Computed values

1. Ag₂KRbCl₆ (P1̄, no. 2), at 2 GPa: DFT (r2SCAN) volume 25.5 Å^3/atom
2. Sn2As2Te5 (P3m1), P3m1 order with 36% unlike pairs: r2SCAN+rVV10 volume 29.9 Å^3/atom
3. Fe₆CN₂ (P3̄1m, no. 162), at 5 GPa: SevenNet-0 (machine-learned potential) volume 9.2 Å^3/atom
4. MoW (Cmme, no. 67): SCAN volume 15.5 Å^3/atom
5. Mg₆Pb₂Se₄Te₃S (Fmm2, no. 42), -2% biaxial strain in the (001) plane: hybrid DFT (HSE06) volume 30.8 Å^3/atom
6. K4AuCuAsP (Cm), at 2 GPa: DFT (r2SCAN) volume 25.8 Å^3/atom
7. IrRu₅MoW (Amm2, no. 38): MACE-MPA-0 (machine-learned potential) volume 14.5 Å^3/atom
8. In (Im-3m): PET-OMat-S (machine-learned potential) volume 27.7 Å^3/atom [observed: In (I4/mmm): volume 26.14 Å³/atom (diffraction)]